Calculations on C5 Fe1 O5 in C2/c with r2SCAN+rVV10 yield a CBM effective mass of 3.71 m_e.

With DFT-LDA, we obtain for InAlBSb3 in Cm (Cm order with 57% unlike pairs) a relative energy vs. the Cm ordering with 71% heteroatomic pairs of 7.015 meV/atom.

With DFT (PBEsol), we obtain for Cu1 Ir4 Ni3 in Fmm2 a mean density of states in a window of roughly ±0.4 eV centred on EF of 1.274 states/eV per atom.

With DFT (PBEsol), we obtain for Ir8 Ni1 in I4/mmm (+0.75% uniaxial strain along [100]) a cell volume per atom of 13.8 Å³/atom.

With G0W0+BSE, we obtain for ZnNi2Br6 in P-31m an Eb (lowest direct exciton) of 3.123 eV and a photon energy of the first optically allowed exciton resonance of 4.841 eV.

With PET-MAD-S 1.6 (machine-learned potential), we obtain for MgCdSi2As4 in Ama2 a ΔHf of -0.21 eV/atom.

Calculations on Cu4 In2 Sn1 in R3̄m (at 12 GPa) with DFT (PBEsol) yield a mean density of states in a window of roughly ±0.2 eV centred on EF of 0.326 states/eV per atom.

With SOGGA, we obtain for Fe2PtAl3 in P4/mmm (-2% uniaxial strain along [100]) a mean density of states in a window of roughly ±0.2 eV centred on EF of 0.694 states/eV per atom, a spin polarisation in the vicinity of the Fermi level of -41.92 %, a max. atomic spin moment ms of 0.287 μB, a strain energy per atom of 1.763 meV/atom and a stress along the uniaxial loading direction (positive for tension) of -2.611 GPa.

With SCAN, we obtain for Pb2BiTaO6 in C2/m a ΔHf of -1.90 eV/atom.

With DFT (r2SCAN), we obtain for germanium diselenide (GeSe₂) in C2/c a mean Ge-site bond distance (CN = 4) of 2.383 angstrom.

Calculations on Ag2TeCl6 in R-3 (R3 order with 67% unlike pairs) with HSE12s (remark: doubtful: it includes the strain energy of another functional's geometry) yield a relative energy vs. the R3̄ ordering with 67% heteroatomic pairs of 0.003 meV/atom.

With DFT (PBEsol), we obtain for MnB2 in P6/mmm (+1.2% uniaxial strain along [0001]) a mean density of states in a window of roughly ±0.4 eV centred on EF of 0.272 states/eV per atom, a max. atomic spin moment ms of 2.201 μB, a MAE (positive for easy axis) of -0.023 meV/atom, a MAE density (easy axis if positive) of -0.485 MJ/m³, an orbital magnetic moment μL of the most magnetic species of 0.007 μB and a strain energy per atom of 1.002 meV/atom. In the lab, unstrained MnB2 (P6/mmm) shows an ordered moment of 2.6 μB (powder, for Mn, neutron diffraction).